First-principles data

Hf2Ag [I4/mmm], (001) face, thickness t = 11.8 Å by DFT-PBEsol => E_vac − E_F 3.92 eV
monoclinic As2Se3 by PBE+D3 => computed energy band gap 1.28 eV [experiment: band gap 1.99 eV (an indirect gap, at 10 K, by electroabsorption, on a single crystal)]
GeSi2 [I-4m2], neutral Si interstitial, 30-atom cell, Si-rich by DFT-PBE => E_f 3.66 eV
BaIn4, film with its surfaces parallel to the (100) planes, approx. thickness 7 Å, Li instead of the outermost In by DFT-PBEsol => E_vac − E_F 2.84 eV
romarchite (SnO), two-dimensional (2D) nanosheet, 4-layer by optB86b-vdW => computed E_g (direct) 1.786 eV [experiment: bulk SnO (P4/nmm): smallest direct gap 2.5 eV]
MoB2 [P63/mmc], neutral B vacancy (site 2 of 3), 48-atom cell, B-rich by DFT (r2SCAN) => E_f 0.36 eV
SnGe [P3m1], Ga substituting for Sn (site 3 of 4), 1 in 16 by DFT (r2SCAN) => lattice parameter a 4.284 angstrom, c-axis lattice parameter 14.29 angstrom, average distance from the dopant site to its 4 nearest neighbors 2.534 angstrom, volume change per atom -1.773 %
WVSe2Te2 [P-6m2], neutral Se interstitial, 24-site supercell, all Δμ = 0 relative to the elemental phases by optB88-vdW (remark: doubtful: it includes the strain energy of another functional's geometry) => E_f 1.67 eV
ordered WS1.25Se0.75 [Pm], neutral W interstitial, 24-site supercell, all Δμ = 0 relative to the elemental phases by DFT-PBE (remark: doubtful: it includes the strain energy of another functional's geometry) => E_f 4.61 eV
PtMoSe3Te [P3m1], substitutional I on the Te site, 1/4 substitution by rev-vdW-DF2 => lattice parameter a 3.473 angstrom, c-axis lattice parameter 12.78 angstrom, average distance from the dopant site to its 3 nearest neighbors 2.762 angstrom, volume change per atom -0.410 %
ordered HfSn0.5Si0.5O4 [P-1] by DFT-PBE => mean atomic volume 11.5 Å3/atom
ordered Cd0.4Hg0.4Zn0.2Te [Cm] by DFT-PBEsol => lattice parameter a 7.858 angstrom, unit-cell edge length b 4.539 angstrom, c-axis lattice parameter 18.77 angstrom
Sn2GeSi [P3m1], neutral Ge interstitial, 32-atom cell, from the pure elements by RPBE (remark: doubtful: it includes the strain energy of another functional's geometry) => E_f 2.31 eV
GaAlO3 [R3], neutral Ga vacancy (6-fold site), 40-atom cell, from the pure elements by SevenNet-l3i5+D3(BJ) (machine-learned potential) => E_f 9.07 eV
β-NaFeO2-type ZnGeN2, (100) face, thickness t = 8.3 Å by DFT-PBE => computed E_g (direct) 1.104 eV [experiment: bulk ZnGeN2 (Pna21): band gap 3.2 eV (powder, diffuse reflectance at room temperature)]
CaMg2 [P63/mmc], neutral Mg vacancy (6-fold site), 36-atom cell, Mg-rich growth conditions by PET-OMat-S (machine-learned potential) => E_f 0.82 eV
ordered Ge0.125Si0.875 [P-43m], substitutional P on the Ge site, 1/8 substitution by revPBE => computed largest eigenvalue gap in the neighborhood of the Fermi level 0.383 eV, computed energy separation between the highest filled and lowest empty states 0.000 eV
ordered GaTe0.5Se0.5 [R3m], two-dimensional (2D) nanosheet, 2-layer by PBEsol+D3 (remark: doubtful) => ionization potential (IP) 5.33 eV
Nb3AsP2 [Imm2], Pb substituting for As (site 2 of 2), 25% Pb by DFT (r2SCAN) => average DOS within approximately ±0.4 eV of the Fermi level 0.313 states/eV per atom
AlBSb2 [R3m], (11-20) surface, 4.0 Å film by DFT-PBEsol => computed E_g (direct) 1.081 eV
Zr3MoN4 [P-6m2], (11-20) face, thickness t = 6.2 Å by DFT-PBE => average nearest-neighbor distance ⟨d_NN⟩ 2.119 angstrom, slab thickness between the outermost nuclei 4.667 angstrom, shortest nearest-neighbor distance 2.022 angstrom
ZrO2 [P42/nmc], (100) face, thickness t = 5.4 Å by PET-OMat-S (machine-learned potential) => E_surf 1.60 J/m² [experiment: ZrO2 (tetragonal, P42/nmc): mean surface energy 0.9 J/m² (nanostructure, surface enthalpy, nanocrystalline samples, area from XRD crystallite size, oxide melt solution calorimetry)]
HfSn2S6 [C2/m] by PBE+D3(BJ) => average spacing between adjacent layers 5.820 angstrom
In, film with its surfaces parallel to the (001) planes, approx. thickness 14 Å, Au instead of the outermost In by DFT-PBE => average DOS within approximately ±0.2 eV of the Fermi level 0.354 states/eV per atom